Relaxed structures from a DFT study of Au on Al's site in AlN (P63mc); neutral

They can include metastable forms, forms that only their symmetry keeps from distorting, and reference structures, such as a clean host or a free molecule. Many lattices were held, and may come from another functional.

A supercell with the defect (35 Al, 1 Au and 36 N atoms, net moment 2 μB), relaxed in r2SCAN:
72
Lattice="9.3154 0 0 4.6577 8.0673 0 0 0 9.952" pbc="T T T"
Al 3.15 1.796 0.017
Al 6.178 1.812 0.026
Al 4.652 4.492 0.004
Al 7.734 4.487 0.026
Al 10.886 4.488 0.02
Al 6.235 7.142 0.013
Al 12.409 7.154 0.017
N 3.107 1.796 1.915
N 6.203 1.8 1.92
N 4.653 4.488 1.902
N 7.757 4.483 1.918
N 10.863 4.481 1.913
N 6.212 7.172 1.912
N 9.314 7.172 1.902
N 12.416 7.175 1.913
N 9.305 1.795 2.152
Al 1.581 0.883 2.529
Al 4.655 0.893 2.497
Al 7.724 0.885 2.534
Al 3.104 3.589 2.498
Al 6.202 3.591 2.502
Al 9.309 3.62 2.534
Al 4.655 6.28 2.496
Al 7.766 6.278 2.496
Al 10.862 6.277 2.496
N 1.565 0.891 4.422
N 4.657 0.893 4.388
N 7.747 0.891 4.426
N 3.106 3.592 4.388
N 6.203 3.592 4.392
N 9.314 3.599 4.426
N 4.655 6.276 4.389
N 7.766 6.277 4.388
N 10.864 6.277 4.39
Al 3.118 1.801 4.979
Al 6.195 1.801 4.984
Al 9.315 1.791 4.975
Al 4.654 4.487 4.987
Al 7.75 4.49 4.984
Al 10.876 4.49 4.985
Al 6.211 7.159 4.981
Al 9.314 7.173 4.99
Al 12.417 7.162 4.986
N 3.125 1.809 6.857
N 6.197 1.808 6.864
N 9.321 1.786 6.892
N 4.655 4.488 6.884
N 7.749 4.486 6.867
N 10.878 4.487 6.871
N 6.211 7.152 6.863
N 9.315 7.173 6.89
N 12.419 7.161 6.873
Al 1.592 0.881 7.427
Al 7.737 0.893 7.433
Al 9.312 3.601 7.424
Al 4.66 0.903 7.482
Al 3.106 3.587 7.469
Al 6.206 3.589 7.47
Al 4.658 6.28 7.47
Al 7.762 6.271 7.478
Al 10.869 6.273 7.478
N 1.826 0.758 9.269
N 7.544 0.808 9.299
N 9.299 3.783 9.297
N 4.674 0.9 9.374
N 3.108 3.586 9.371
N 6.198 3.593 9.373
N 4.659 6.285 9.373
N 7.773 6.252 9.373
N 10.869 6.264 9.373
Au 9.375 1.713 9.939
Al 9.316 7.173 9.951

A supercell with the defect (95 Al, 1 Au and 96 N atoms, net moment 2 μB), relaxed in r2SCAN:
192
Lattice="12.4205 0 0 6.2102 10.7565 0 0 0 14.928" pbc="T T T"
Al 3.144 1.781 0.015
Al 6.218 1.795 0.011
Al 9.293 1.816 0.022
Al 4.651 4.477 0.007
Al 7.751 4.483 0.008
Al 10.825 4.538 0.022
Al 13.984 4.524 0.015
Al 6.206 7.157 0.009
Al 9.308 7.167 0.015
Al 12.416 7.175 0.003
Al 15.532 7.176 0.011
Al 7.788 9.793 0.023
Al 17.088 9.825 0.022
Al 10.87 9.853 0.003
Al 13.98 9.863 0.006
N 3.108 1.787 1.912
N 6.212 1.792 1.91
N 9.315 1.795 1.914
N 4.651 4.477 1.907
N 7.759 4.479 1.909
N 10.858 4.492 1.919
N 13.971 4.487 1.912
N 6.207 7.167 1.909
N 9.309 7.166 1.916
N 12.419 7.171 1.908
N 15.528 7.171 1.911
N 7.767 9.844 1.92
N 10.868 9.857 1.907
N 13.977 9.861 1.908
N 17.081 9.856 1.915
N 12.423 1.793 2.136
Al 1.582 0.87 2.526
Al 4.664 0.892 2.499
Al 7.761 0.896 2.5
Al 10.841 0.879 2.527
Al 3.099 3.581 2.5
Al 6.207 3.584 2.498
Al 9.313 3.588 2.507
Al 12.414 3.623 2.526
Al 4.656 6.27 2.498
Al 7.759 6.271 2.501
Al 10.865 6.283 2.505
Al 13.973 6.281 2.5
Al 6.212 8.958 2.508
Al 9.322 8.956 2.505
Al 12.423 8.964 2.493
Al 15.525 8.961 2.501
N 1.566 0.887 4.421
N 4.661 0.895 4.397
N 7.763 0.896 4.398
N 10.857 0.889 4.42
N 3.103 3.583 4.399
N 6.208 3.585 4.395
N 9.314 3.585 4.404
N 12.419 3.6 4.421
N 4.657 6.272 4.395
N 7.761 6.273 4.397
N 10.868 6.278 4.401
N 13.974 6.277 4.397
N 6.21 8.961 4.404
N 9.319 8.961 4.401
N 12.423 8.964 4.392
N 15.526 8.963 4.398
Al 3.112 1.792 4.995
Al 6.21 1.792 4.986
Al 9.31 1.793 4.996
Al 12.422 1.793 4.979
Al 4.657 4.48 4.985
Al 7.758 4.481 4.987
Al 10.863 4.487 4.996
Al 13.976 4.487 4.995
Al 6.208 7.166 4.987
Al 9.313 7.169 4.987
Al 12.421 7.173 4.986
Al 15.526 7.17 4.986
Al 7.766 9.851 4.996
Al 10.871 9.858 4.986
Al 13.973 9.859 4.985
Al 17.076 9.853 4.997
N 3.108 1.791 6.889
N 6.21 1.792 6.882
N 9.313 1.791 6.891
N 12.421 1.792 6.883
N 4.657 4.48 6.881
N 7.758 4.481 6.882
N 10.864 4.483 6.89
N 13.974 4.483 6.889
N 6.208 7.166 6.882
N 9.312 7.168 6.882
N 12.42 7.172 6.882
N 15.526 7.17 6.882
N 7.763 9.855 6.89
N 10.87 9.858 6.882
N 13.972 9.858 6.882
N 17.077 9.857 6.891
Al 1.553 0.895 7.47
Al 4.661 0.893 7.473
Al 7.76 0.894 7.473
Al 10.87 0.896 7.472
Al 3.107 3.586 7.472
Al 6.208 3.584 7.473
Al 9.31 3.587 7.47
Al 12.42 3.585 7.47
Al 4.656 6.272 7.473
Al 7.761 6.273 7.472
Al 10.868 6.278 7.471
Al 13.973 6.277 7.473
Al 6.21 8.957 7.47
Al 9.319 8.96 7.471
Al 12.421 8.963 7.475
Al 15.523 8.961 7.473
N 1.554 0.894 9.371
N 4.662 0.893 9.368
N 7.761 0.894 9.368
N 10.871 0.897 9.374
N 3.107 3.586 9.365
N 6.208 3.584 9.37
N 9.309 3.587 9.361
N 12.42 3.587 9.371
N 4.656 6.272 9.37
N 7.761 6.273 9.368
N 10.868 6.28 9.364
N 13.972 6.279 9.368
N 6.209 8.956 9.361
N 9.321 8.96 9.364
N 12.422 8.964 9.373
N 15.523 8.962 9.368
Al 3.111 1.793 9.95
Al 9.31 1.796 9.947
Al 10.858 4.487 9.943
Al 13.977 4.486 9.949
Al 7.763 9.848 9.943
Al 17.079 9.852 9.947
Al 6.21 1.791 9.96
Al 12.425 1.795 9.956
Al 4.656 4.48 9.961
Al 7.759 4.481 9.96
Al 6.209 7.166 9.959
Al 9.314 7.169 9.957
Al 12.419 7.171 9.962
Al 15.525 7.171 9.96
Al 10.868 9.857 9.962
Al 13.973 9.859 9.962
N 3.117 1.794 11.841
N 9.309 1.8 11.84
N 10.846 4.493 11.828
N 13.982 4.49 11.84
N 7.762 9.834 11.829
N 17.082 9.848 11.839
N 6.212 1.792 11.856
N 12.43 1.798 11.873
N 4.654 4.479 11.86
N 7.755 4.48 11.857
N 6.206 7.163 11.857
N 9.309 7.167 11.851
N 12.418 7.17 11.861
N 15.527 7.172 11.855
N 10.866 9.857 11.861
N 13.976 9.861 11.861
Al 1.581 0.865 12.412
Al 4.663 0.895 12.448
Al 7.765 0.899 12.446
Al 10.857 0.888 12.399
Al 3.099 3.581 12.442
Al 6.207 3.583 12.447
Al 9.312 3.59 12.44
Al 12.409 3.627 12.413
Al 4.655 6.271 12.447
Al 7.761 6.273 12.446
Al 13.975 6.279 12.448
Al 6.213 8.957 12.44
Al 9.315 8.955 12.45
Al 15.53 8.963 12.447
Al 10.861 6.278 12.45
Al 12.422 8.964 12.451
N 1.782 0.712 14.268
N 10.701 0.796 14.275
N 4.692 0.893 14.346
N 7.76 0.901 14.346
N 3.094 3.579 14.347
N 6.204 3.585 14.348
N 9.306 3.597 14.345
N 12.38 3.883 14.267
N 4.655 6.268 14.348
N 7.757 6.27 14.348
N 10.846 6.313 14.346
N 13.989 6.307 14.346
N 6.216 8.947 14.344
N 9.337 8.926 14.346
N 12.429 8.969 14.349
N 15.529 8.957 14.346
Au 12.522 1.858 14.883

A supercell with the defect (35 Al, 1 Au and 36 N atoms, net moment 2 μB), relaxed in HSE06 with r2SCAN's correction to the forces for the k-mesh:
72
Lattice="9.3133 0 0 4.6567 8.0656 0 0 0 9.9491" pbc="T T T"
Al 3.154 1.82 0.03
Al 6.146 1.797 0.02
Al 4.668 4.507 0.005
Al 7.743 4.468 0.021
Al 10.904 4.467 0.027
Al 12.374 7.143 0.009
Al 6.239 7.164 0.011
Al 9.314 7.174 -0.001
N 3.117 1.802 1.925
N 6.2 1.797 1.919
N 4.662 4.493 1.903
N 7.768 4.473 1.911
N 10.87 4.474 1.917
N 6.217 7.174 1.908
N 9.314 7.167 1.902
N 12.41 7.167 1.909
N 9.319 1.782 2.127
Al 1.596 0.889 2.528
Al 4.66 0.891 2.5
Al 7.728 0.884 2.523
Al 3.119 3.593 2.503
Al 6.21 3.589 2.498
Al 9.322 3.608 2.528
Al 4.661 6.285 2.493
Al 7.769 6.273 2.494
Al 10.862 6.273 2.495
N 1.574 0.894 4.42
N 4.661 0.893 4.388
N 7.75 0.892 4.416
N 3.119 3.597 4.391
N 6.212 3.596 4.388
N 9.32 3.593 4.422
N 4.665 6.283 4.389
N 7.77 6.276 4.39
N 10.866 6.275 4.388
Al 3.123 1.803 4.98
Al 6.197 1.802 4.976
Al 9.315 1.782 4.973
Al 4.664 4.492 4.986
Al 7.757 4.486 4.983
Al 10.88 4.487 4.98
Al 6.217 7.165 4.988
Al 9.317 7.172 4.989
Al 12.416 7.161 4.982
N 3.122 1.812 6.857
N 6.184 1.811 6.852
N 9.306 1.772 6.888
N 4.661 4.495 6.883
N 7.757 4.48 6.872
N 10.877 4.478 6.865
N 6.215 7.164 6.879
N 9.313 7.17 6.889
N 12.412 7.151 6.867
Al 1.59 0.902 7.44
Al 7.711 0.884 7.435
Al 9.322 3.583 7.407
Al 4.656 0.906 7.485
Al 3.116 3.592 7.467
Al 6.208 3.588 7.467
Al 4.659 6.287 7.47
Al 7.766 6.269 7.474
Al 10.865 6.266 7.475
N 1.796 0.848 9.305
N 7.458 0.775 9.276
N 9.342 3.721 9.295
N 4.64 0.902 9.375
N 3.133 3.602 9.369
N 6.205 3.59 9.369
N 7.772 6.248 9.371
N 10.848 6.233 9.37
N 4.66 6.305 9.372
Au 9.247 1.61 9.911

A supercell with the defect (35 Al, 1 Au and 36 N atoms, net moment 2 μB), relaxed in PBEsol with r2SCAN's correction to the forces for the k-mesh:
72
Lattice="9.3391 0 0 4.6695 8.0879 0 0 0 9.9644" pbc="T T T"
Au 9.36 1.711 0.003
Al 3.154 1.809 0.022
Al 6.192 1.816 0.022
Al 4.667 4.504 0.003
Al 7.759 4.495 0.021
Al 10.912 4.492 0.018
Al 6.245 7.164 0.017
Al 12.442 7.172 0.015
N 3.118 1.797 1.921
N 6.22 1.799 1.921
N 4.666 4.496 1.905
N 7.779 4.489 1.918
N 10.892 4.488 1.916
N 6.228 7.185 1.917
N 9.338 7.186 1.904
N 12.447 7.188 1.915
N 9.341 1.791 2.149
Al 1.592 0.881 2.532
Al 4.672 0.892 2.5
Al 7.751 0.884 2.531
Al 3.116 3.597 2.501
Al 6.221 3.598 2.502
Al 9.338 3.625 2.531
Al 4.67 6.294 2.499
Al 7.789 6.29 2.498
Al 10.892 6.291 2.496
N 1.577 0.893 4.43
N 4.674 0.895 4.395
N 7.772 0.894 4.429
N 3.12 3.602 4.396
N 6.224 3.602 4.396
N 9.342 3.608 4.429
N 4.673 6.293 4.396
N 7.791 6.293 4.395
N 10.896 6.294 4.395
Al 3.129 1.805 4.986
Al 6.214 1.805 4.986
Al 9.342 1.793 4.975
Al 4.669 4.498 4.993
Al 7.773 4.5 4.988
Al 10.906 4.5 4.989
Al 6.231 7.177 4.989
Al 9.34 7.19 4.996
Al 12.45 7.178 4.989
N 3.128 1.809 6.871
N 6.208 1.81 6.871
N 9.339 1.787 6.895
N 4.665 4.497 6.893
N 7.767 4.494 6.876
N 10.904 4.494 6.88
N 6.225 7.17 6.878
N 9.337 7.188 6.899
N 12.448 7.174 6.88
Al 1.588 0.888 7.44
Al 7.756 0.893 7.438
Al 9.336 3.606 7.434
Al 4.671 0.904 7.489
Al 3.115 3.596 7.478
Al 6.222 3.597 7.477
Al 4.67 6.295 7.478
Al 7.782 6.285 7.488
Al 10.896 6.287 7.486
N 1.807 0.783 9.299
N 7.561 0.807 9.303
N 9.33 3.782 9.307
N 4.679 0.903 9.387
N 3.122 3.6 9.383
N 6.218 3.604 9.383
N 4.674 6.303 9.384
N 7.792 6.275 9.386
N 10.897 6.279 9.386
Al 9.34 7.189 9.962
